DFT results

Nb$_{4}$Ta$_{3}$B$_{4}$C$_{4}$ (space group Immm, no. 71)
functional: r2SCAN meta-GGA
cell volume per atom: 10.9 A^3/atom

Zr$_{2}$CTe$_{2}$ (space group P-3m1, no. 164)
functional: r2SCAN meta-GGA
cell volume per atom: 22.8 A^3/atom

AlSi$_{23}$C$_{23}$N (space group Pm, no. 6)
functional: r2SCAN meta-GGA
cell volume per atom: 10.3 A^3/atom

Zn4Be12PoSe15 (space group R3m), no spin
functional: r2SCANh
cell volume per atom: 18.9 A^3/atom

Bi2O3 (space group P21/m)
functional: r2SCAN+D4
cell volume per atom: 16.6 A^3/atom
experiment: Bi2O3 (P-421c): volume = 16.91 Å³/atom (diffraction)

LiFeB2O5 (space group P-1)
functional: r2SCAN+U
cell volume per atom: 9.3 A^3/atom

Li$_{2}$C$_{7}$O$_{3}$ (space group P-3c1, no. 165)
functional: r2SCAN+rVV10
cell volume per atom: 9.1 A^3/atom

VCuK$_{2}$Se$_{4}$ (space group Fddd, no. 70)
functional: r2SCAN+rVV10
cell volume per atom: 26.9 A^3/atom
experiment: volume = 27.39 Å³/atom (293 K, diffraction)

ReLuC$_{2}$ (space group P6$_{3}$/mmc, no. 194)
functional: r2SCAN meta-GGA
cell volume per atom: 11.5 A^3/atom

Ca4Al6O13 (space group I-43m)
functional: DFT (PBEsol)
cell volume per atom: 14.7 A^3/atom
experiment: volume = 15.12 Å³/atom (diffraction)

BeMn$_{23}$Ba$_{12}$P$_{24}$ (space group I222, no. 23)
functional: r2SCANh
cell volume per atom: 21.8 A^3/atom

In$_{16}$Ag$_{16}$PSe$_{15}$S$_{15}$At (space group P1, no. 1)
functional: HSEsol
cell volume per atom: 25.7 A^3/atom